Simulation summary

r2SCAN+U shifted to the HSE06 gap gives NaMnF3 (sodium manganese trifluoride) (space group R3c) a long-wavelength refractive index of 1.43, an electronic part of the relative permittivity (ε_el) of 2.06, a n at 589 nm of 1.44, a long-wavelength refractive-index anisotropy of 0.002, a birefringence value (Δn) at λ = 589 nm of 0.002 and an Abbe no. of 70. When NaMnF3 (Pnma) is measured, the refractive index is 1.425 (powder, at 589 nm, grain immersion in white light).
r2SCAN shifted to the HSE06 gap gives Sr2Fe3O3S2 (space group Pbam) a long-wavelength refractive index of 2.30, an electronic part of the relative permittivity (ε_el) of 5.28, a n at 589 nm of 2.41, a long-wavelength refractive-index anisotropy of 0.026, a birefringence value (Δn) at λ = 589 nm of 0.058 and an Abbe no. of 13.
r2SCAN+U shifted to the HSE06 gap gives DyCoO3 (dysprosium cobaltite) (space group Pnma) a long-wavelength refractive index of 2.35, an electronic part of the relative permittivity (ε_el) of 5.51, a n at 589 nm of 2.48, a long-wavelength refractive-index anisotropy of 0.047, a birefringence value (Δn) at λ = 589 nm of 0.060 and an Abbe no. of 12.
r2SCAN+rVV10 shifted to the HSE06 gap gives CsAuNpS3 (space group Cmcm) a long-wavelength refractive index of 2.50, an electronic part of the relative permittivity (ε_el) of 6.23, a n at 589 nm of 2.94, a long-wavelength refractive-index anisotropy of 0.404, a birefringence value (Δn) at λ = 589 nm of 0.947 and a photon energy at which the direct absorption coefficient reaches 1 μm⁻¹ of 1.98 eV.
r2SCAN shifted to the HSE06 gap+SOC predicts that CsXeF7 (cesium heptafluoroxenate) (space group P213) has a long-wavelength refractive index of 1.73, an electronic part of the relative permittivity (ε_el) of 3.00, a n at 589 nm of 1.78, an Abbe no. of 19, a photon energy at which the direct absorption coefficient reaches 1 μm⁻¹ of 4.38 eV and a calculated absorption onset relative to the band gap of 0.01 eV.
r2SCAN+U shifted to the HSE06 gap gives tetragonal spinel iron chromite a long-wavelength refractive index of 2.18, an electronic part of the relative permittivity (ε_el) of 4.77, a n at 589 nm of 2.29, a long-wavelength refractive-index anisotropy of 0.069, a birefringence value (Δn) at λ = 589 nm of 0.121 and a photon energy at which the direct absorption coefficient reaches 1 μm⁻¹ of 2.74 eV. In experiments on FeCr2O4 (chromite, Fd-3m), the refractive index is 2.16 (at 589 nm).
r2SCAN shifted to the HSE06 gap gives Sr2Ag2AsP (space group P-6m2) a long-wavelength refractive index of 3.38, an electronic part of the relative permittivity (ε_el) of 11.4, a n at 589 nm of 3.77, a long-wavelength refractive-index anisotropy of 0.695, a birefringence value (Δn) at λ = 589 nm of 0.435 and a photon energy at which the direct absorption coefficient reaches 1 μm⁻¹ of 0.63 eV.
r2SCAN shifted to the HSE06 gap gives NaCu2H3S2O10 (space group C2/m) a long-wavelength refractive index of 1.67, an electronic part of the relative permittivity (ε_el) of 2.79, a n at 589 nm of 1.69, a long-wavelength refractive-index anisotropy of 0.114, a birefringence value (Δn) at λ = 589 nm of 0.129 and an Abbe no. of 43. When it is measured, the refractive index is 1.655 (natrochalcite, at 589 nm).
r2SCAN shifted to the HSE06 gap gives Ag5AuF6 (space group C2/m) a long-wavelength refractive index of 2.10, an electronic part of the relative permittivity (ε_el) of 4.41, a n at 589 nm of 2.29, a long-wavelength refractive-index anisotropy of 0.124, a birefringence value (Δn) at λ = 589 nm of 0.197 and a photon energy at which the direct absorption coefficient reaches 1 μm⁻¹ of 2.30 eV.
r2SCAN shifted to the HSE06 gap gives K4CdO3 (space group Cc) a long-wavelength refractive index of 1.75, an electronic part of the relative permittivity (ε_el) of 3.05, a n at 589 nm of 1.84, a long-wavelength refractive-index anisotropy of 0.099, a birefringence value (Δn) at λ = 589 nm of 0.148 and a photon energy at which the direct absorption coefficient reaches 1 μm⁻¹ of 2.62 eV.
r2SCAN+rVV10 shifted to the HSE06 gap gives TiVAt6 (space group P-31m) a long-wavelength refractive index of 2.92, an electronic part of the relative permittivity (ε_el) of 8.51, a n at 589 nm of 2.61, a long-wavelength refractive-index anisotropy of 0.650, a birefringence value (Δn) at λ = 589 nm of 0.480 and a photon energy at which the direct absorption coefficient reaches 1 μm⁻¹ of 1.32 eV.
r2SCAN shifted to the HSE06 gap gives CaHf(PO4)2 (space group P-3m1) a long-wavelength refractive index of 1.70, an electronic part of the relative permittivity (ε_el) of 2.88, a n at 589 nm of 1.71, a long-wavelength refractive-index anisotropy of 0.042, a birefringence value (Δn) at λ = 589 nm of 0.043 and an Abbe no. of 56.